First-principles data

Sb2O2Se (Immm), at 0.5 GPa by optB88-vdW => density of states within about 0.2 eV of the Fermi level 0.063 states/eV per atom
MgLa2 (I4/mmm), at 1.5 GPa by r2SCAN meta-GGA => change in volume -4.755 %
CoNi2Zn (P4mm) by MACE-MPA-0 (machine-learned potential) => elastic constant C44 112.5 GPa, Poisson's ratio (Hill average) 0.312, longitudinal speed of sound in a polycrystal 5.623 km/s, transverse speed of sound in a polycrystal 2.940 km/s, elastic Debye temperature 433.1 K
VPb (P213) by GGA-PBEsol (remark: doubtful: two programs disagree under PBEsol) => formation energy 0.49 eV per atom
In4BP4Sb (Imm2) by MACE-MPA-0 (machine-learned potential) => formation energy 0.03 eV per atom
AcAuTeO6 (P312) by N12-SX (remark: doubtful: a missing or small moment may come from starting with too little spin, or none) => calculated band gap 0.00 eV
BiScO3 (R3m) by SevenNet-l3i5+D3(BJ) (machine-learned potential) => volume 14.7 Å³ per atom; vs measured: BiScO3 (C2): volume 13.73 Å³/atom (diffraction)
MnCu14Ge (P4/mmm) by DFT-LDA => density of states within about 0.4 eV of the Fermi level 0.383 states/eV per atom, spin polarisation near the Fermi level -18.41 %, largest spin moment on one atom 3.680 μB
Rb2Ag2HfS4 (C222) by rMS-RPBEl => volume 29.6 Å³ per atom
Sc3Ga2Al2N7 (R3m), uniaxial strain ∥ [11-20]: +1.2% by HSE06 hybrid DFT (remark: doubtful) => electron effective mass 0.44 electron masses
Co9ZnGa2 (P4/mmm), at 8 GPa by GAM => magnetic moment 1.12 μB per atom
NpOSe (P4/nmm), +2.4% uniaxial strain along [100], other dimensions held by GGA-PBEsol (remark: doubtful) => density of states within about 0.2 eV of the Fermi level 2.026 states/eV per atom, spin polarisation near the Fermi level 99.59 %
Bi2S2Te (R3m) by rev-vdW-DF2 => volume 28.6 Å³ per atom
HfZrCo2Pt2Zn2 (P-4m2) by SevenNet-l3i5 (machine-learned potential) => elastic constant C44 44.32 GPa, Poisson's ratio (Hill average) 0.447, longitudinal speed of sound in a polycrystal 3.803 km/s, transverse speed of sound in a polycrystal 1.181 km/s, elastic Debye temperature 161.2 K
CaPbTi2O6 (Amm2) by HSE06 hybrid DFT => calculated smallest direct gap 3.929 eV
Ni2CuSb (P4/mmm) by r2SCAN meta-GGA => formation energy -0.03 eV per atom
Ag2In2GaSn3 (C222), +1% biaxial strain in the (100) plane by PET-OMat-S (machine-learned potential) (remark: doubtful: it relaxed to a cell whose proportions differ from the given one's by over 8%) => volume 24.2 Å³ per atom
Pt4Pd5 (I4/mmm), at 2 GPa by r2SCAN meta-GGA => change in volume -0.896 %
CsScMnI6 (P312) by HSE06 hybrid DFT => magnetic moment 0.56 μB per atom
α-TiAu by r2SCAN meta-GGA => volume 16.9 Å³ per atom; vs measured: TiAu (Pm-3m): volume 17.23 Å³/atom (diffraction)
Sb4SSe3Te2 (R3m), (0001) plane strained biaxially by -2% by rev-vdW-DF2 => calculated smallest direct gap 0.313 eV
ErIrSi3 (I4mm), +0.8% uniaxial strain along [001] by GGA-PBEsol => density of states within about 0.2 eV of the Fermi level 1.609 states/eV per atom, spin polarisation near the Fermi level -84.83 %, largest spin moment on one atom 2.468 μB, energy relative to the unstrained cell 0.522 meV/atom, uniaxial stress, positive in tension 1.353 GPa
Sc3AsS3 (Cm) by evGW0@r2SCAN => onset of strong absorption (10 per μm) 3.885 eV, reflectance at 589 nm 15.32 %, refractive index at 589 nm 2.286, extinction coefficient at 589 nm 0.000, refractive index at 193 nm 2.402, extinction coefficient at 193 nm 1.495
Sc2C (P-3m1), (0001) plane strained biaxially by -0.75% by GGA-PBEsol => volume 17.3 Å³ per atom
BaSi7P10 (P1), (001) plane strained biaxially by -0.8% by r2SCAN meta-GGA => hole mass (harmonic mean over directions) 1.170 m_e, energy relative to the unstrained cell 1.297 meV/atom, mean in-plane stress, positive in tension -1.213 GPa
ScBiS3 (P21/m) by GGA-PBEsol => calculated band gap 0.97 eV
Au7Pt (I4/mmm) by BEEF-vdW => volume 18.2 Å³ per atom
β-Li3TaO4 by DD-RSH-CAM => calculated band gap 7.75 eV; vs measured: smallest direct gap 4.85 eV (diffuse reflectance)
MoPt2Cd (P4/mmm) by PET-OMat-S (machine-learned potential) => volume 16.5 Å³ per atom
KNi2Se2 (I4/mmm) by PBEsol+DMFT => calculated band gap 0.00 eV; vs measured: band gap 0 eV (metallic, no gap)
MnIrCoSn (F-43m) by r2SCAN meta-GGA => formation energy -0.31 eV per atom
Sc4Sb2PSe (P4/mmm), in the unit cell of Sc4As2PSe by HSE06 hybrid DFT => density of states within about 0.2 eV of the Fermi level 0.205 states/eV per atom, shear modulus (Hill average) 67.61 GPa, Young's modulus (Hill average) 172.7 GPa, elastic constant C11 307.2 GPa, elastic constant C12 38.37 GPa, elastic constant C13 41.31 GPa